According to DFT (PBEsol), cubic Rb₂WTlF₆ (Fm-3m) has an electronic DOS in a window of about ±0.2 eV centered on the Fermi energy of 1.581 states/eV per atom.

At the PET-OMat-S (machine-learned potential) level, β-MoSi2 (P6222) shows a c44 of 132.9 GPa.

According to PBEsol+D3(BJ), ZnGeN2 (Pna21) (on the lattice of ZnSiN2) has a computed direct band gap of 2.427 eV. Measurements on unstrained ZnGeN2 (Pna21) find a band gap of 3.2 eV.

At the DFT (PBE) level, an isolated sheet of MgZnAsCl (remark: doubtful) shows a CBM depth below vacuum of 3.9 eV.

At the MACE-MPA-0 (machine-learned potential) level, tetragonal ordered PdSi₀.₂₅Ge₀.₇₅ (I4mm) (uniaxial strain ∥ [100]: -0.8%) shows an average volume per atom of 15 Å^3/atom.

According to LAK, trigonal Hf₃Fe₆Sn₂C (P-3m1) (remark: doubtful: the gap is so narrow that the bands may be crossed or inverted) has a computed direct band gap of 0.183 eV.

According to DFT (PBEsol), monoclinic Cs₃Bi₂ (C2/c) (uniaxial strain ∥ [100]: -1%) has an average volume per atom of 49 Å^3/atom. As measured, unstrained Cs3Bi2 (C2/c) has a volume of 50.91 Å³/atom (293 K, diffraction).

According to r2SCAN meta-GGA, tetragonal ordered Hf₀.₂₅Zr₀.₇₅C (P4/mmm) ((001) plane strained biaxially by +1%) has a computed band gap of 0.0 eV.

According to DFT (PBEsol), orthorhombic IrCuAl₂ (Cmme) ((010) plane strained biaxially by -1.2%) has a cell length a of 5.006 Å, a lattice parameter b of 8.108 Å, a c of 5.138 Å, a density of 9.865 g cm⁻³, a mean nearest-neighbor separation of 2.514 Å and a shortest Ir nearest-neighbour distance of 2.525 Å. When IrCuAl2 (Cmme) is measured, a = 5.065 Å (X-ray powder diffraction, on the paper's own axes).

At the PET-OMat-S (machine-learned potential) level, LaNbN2Br2 (Pmm2) (remark: doubtful: it includes the strain energy of another functional's geometry) shows a formation energy from the elements of -1.3 eV/atom.

At the PET-MAD-S 1.6+D3(BJ) (machine-learned potential) level, monoclinic ordered Mg₀.₅Zn₀.₅O (Cm) shows an average volume per atom of 12 Å^3/atom.

According to DFT (PBE), trigonal Ag₂ZnSiH₈ (P3m1) has a formation energy from the elements of 0.4 eV/atom.

According to DFT (PBE), trigonal Co₂NiIn₃ (P-3m1) has a magnetization M of 0.3 μB/atom.

At the PBE+D3(BJ) level, W2SeTe3 (P3m1) (-2.4% biaxial strain in the (0001) plane, other dimensions held) (remark: doubtful) shows a mean high-frequency relative permittivity of 16.92 and a static refractive index n(0) averaged over directions of 4.113.

At the r²SCAN+rVV10 level, tetragonal HfTiVN₃ (I4mm) ((001) plane strained biaxially by +2.4%) shows an electronic DOS in a window of about ±0.2 eV centered on the Fermi energy of 0.571 states/eV per atom.

According to HSEsol, rhombohedral PbSc₂ZrO₆ (R32) has a computed band gap of 3.4 eV.

According to DFT (PBEsol), monoclinic ordered W₀.₇₅Mo₀.₂₅Si₂ (P2/m) ((010) plane strained biaxially by -1.5%) has an average volume per atom of 13 Å^3/atom.

At the DFT (PBEsol) level, orthorhombic RuRhCo₆ (Pmm2) shows a longest center-to-vertex distance in the Ru coordination polyhedron of 2.555 Å.

According to DFT-LDA, hexagonal ordered W₀.₅Mo₀.₅Co₃ (P-6m2) has a magnetization M of 0.1 μB/atom.

At the DFT (PBEsol) level, monoclinic TaTi₃Ge₄Si₄ (C2) shows a computed band gap of 0.0 eV.

According to PET-OMAD-S (machine-learned potential), orthorhombic GeSc₂Se₂Te₂ (Imm2) (uniaxially strained by -3.6% along [001], zero transverse strain) has an E(ε) − E(0) of 15.37 meV/atom and a uniaxial normal stress (compression negative) of -5.716 GPa.

At the DFT-LDA level, trigonal ScGa₃O₆ (P-3m1) (remark: doubtful) shows a hole effective mass (harmonic mean over directions) of 0.688 m0.

At the DFT (PBE) level, anti-Ruddlesden–Popper Ba4As2O (I4/mmm) (remark: doubtful: it includes the strain energy of another functional's geometry) shows a formation energy from the elements of -1.5 eV/atom.

According to DFT-LDA, rhombohedral KBe₂BO₃H₂ (R32) has a computed direct band gap of 4.750 eV.